DFT results

Calculations on Sn₅SiP₆ (Cm) with r2SCAN+D3(BJ) yield a volume per atom of 25.5 Å3/atom. With r2SCAN+D3(BJ), we obtain for TiReSSe3 (P3m1) a mass per unit volume of 6.867 g/cm3, an average nearest-neighbor distance of 2.490 angstrom, an a-axis length of 3.386 angstrom, a c-axis length of 12.25 angstrom and an average of the 6 shortest interatomic distances from the Re site of 2.512 angstrom. With DFT-HSE06, we obtain for In₂AlN₃ (P-3m1) a calculated direct band gap of 2.291 eV. Calculations on Cs₂Na₂Mg₄SbAs₃ (I4mm) with PET-OMAD-S (machine-learned potential) yield a volume per atom of 29.9 Å3/atom. With r2SCAN-L, we obtain for Ti₂Ni₃ (C2/m) a ΔE_f of -0.35 eV atom⁻¹. Calculations on In₄NP₃ (Amm2) with DFT-r2SCAN (remark: without LO-TO splitting) yield a maximum zone-center phonon frequency (no LO-TO splitting) of 451 cm^-1. With PET-MAD-S 1.6 (machine-learned potential), we obtain for Tl₆Si₅ (R-3c) a shear modulus (VRH average) of 15.72 GPa, a VRH Young's modulus of 42.37 GPa, an elastic stiffness coefficient c11 of 64.78 GPa, an elastic stiffness coefficient c12 of 35.63 GPa, an elastic stiffness coefficient c13 of 35.37 GPa and an elastic stiffness coefficient c33 of 74.90 GPa. Calculations on Sr₂ScNbO₆ (Fm-3m) with DFT-r2SCAN yield a lowest zone-center optical phonon frequency (negative if imaginary) of -151.2 cm^-1, an average ε_∞ of 4.486, a n_∞ (orientational average) of 2.118 and an optical birefringence (extraordinary minus ordinary) of 0.000. With DFT-HSE06, we obtain for Sc₃N₂ (P-3m1) ((0001) plane strained biaxially by +0.5%) a calculated energy band gap of 0.00 eV. Calculations on MgCd4S5 (R3m) with optB88-vdW yield a harmonic mean of the directional hole effective masses of 0.373 m0. Calculations on NiPt₅Fe₂ (I4/mmm) with EAM (force field) (remark: without LO-TO splitting) yield a maximum zone-center phonon frequency (no LO-TO splitting) of 221 cm^-1. With HSE12s, we obtain for Mn2Fe3 (Fmmm) (at 12 GPa) (remark: doubtful: it relaxed to a cell whose proportions differ from the given one's by over 8%) a calculated energy band gap of 0.00 eV. Calculations on W₂Cu₃Zn (P4/mmm) with DFT-r2SCAN yield a ΔE_f of 0.22 eV atom⁻¹. Calculations on MgHgO2 (R-3m) (at 16 GPa) with optB88-vdW yield a calculated energy band gap of 1.61 eV. With DFT-HSE06, we obtain for Sr₃Ga₂S₆ (I4/mmm) a lowest zone-center optical phonon frequency (negative if imaginary) of 35.56 cm^-1. Calculations on Sc₂SiTe (R-3m) with DFT-PBEsol (remark: without LO-TO splitting) yield a maximum zone-center phonon frequency (no LO-TO splitting) of 322 cm^-1. Calculations on Rb₂HfBrI₅ (I4mm) with DFT-PBEsol yield an effective mass of electrons of 0.89 m0. Calculations on NaTlSeS₂ (Cc) with DFT-r2SCAN yield a bulk modulus B_0 of 19 GPa. With PET-MAD-S 1.6 (machine-learned potential), we obtain for ScInN₂ (R-3m) an elastic stiffness coefficient c44 of 89.94 GPa, a ν_H of 0.253, a longitudinal wave speed c_L in a polycrystal of 7.267 km/s, an isotropic aggregate V_S of 4.177 km/s and a θ_D from the mean sound velocity of 604.9 K. With DFT-PBEsol, we obtain for yttrium oxytelluride (Y₂O₂Te) (I4/mmm) (at 10 gigapascals) a volume strain ε_V of -9.152 %. Calculations on Sr₂CdAu (Amm2) with PET-OMat-S (machine-learned potential) yield a volume per atom of 32.8 Å3/atom. Calculations on AgLa₂Y (P4mm) with DFT-r2SCAN yield a volume per atom of 31.0 Å3/atom. Calculations on In3Zn2Sn (P4/mmm) (on the lattice of Mg3Zn2Sn) with DFT (LDA) yield a N(E) within ~0.2 eV of E_F of 0.402 states/eV per atom. With BLYP, we obtain for Hf₂VPd₂ (I4/mmm) a calculated energy band gap of 0.00 eV. With DFT-r2SCAN, we obtain for Ti2CoAl3 (R-3m) (at 2 GPa) a volume strain ε_V of -1.357 %. Calculations on InGaAsSb (Pmm2) with HISS yield a volume per atom of 28.1 Å3/atom. With SevenNet-0 (machine-learned potential), we obtain for IrSn₂ (Fm-3m) a lowest zone-center optical phonon frequency (negative if imaginary) of 105.2 cm^-1. Calculations on tungsten mononitride (WN) (Pnma) with DFT-PBEsol yield a volume per atom of 10.0 Å3/atom. In experiments on WN (P-6m2), the volume is 10.23 Å³/atom (diffraction). Calculations on Sr₄CaCdO₆ (C2/m) with SevenNet-0 (machine-learned potential) yield a ΔE_f of -2.50 eV atom⁻¹. With DFT-HSE06, we obtain for Hf6NiAl2 (P-62m) a N(E) within ~0.2 eV of E_F of 0.615 states/eV per atom. With DFT-PBEsol, we obtain for Cd3Ga3Bi3SeS2 (Cm) a ΔE_f of -0.26 eV atom⁻¹. Calculations on Rb₂PdF₆ (P-3m1) with SevenNet-l3i5 (machine-learned potential) yield an elastic stiffness coefficient c44 of 5.14 GPa, a ν_H of 0.329, a longitudinal wave speed c_L in a polycrystal of 2.718 km/s, an isotropic aggregate V_S of 1.373 km/s and a θ_D from the mean sound velocity of 176.6 K.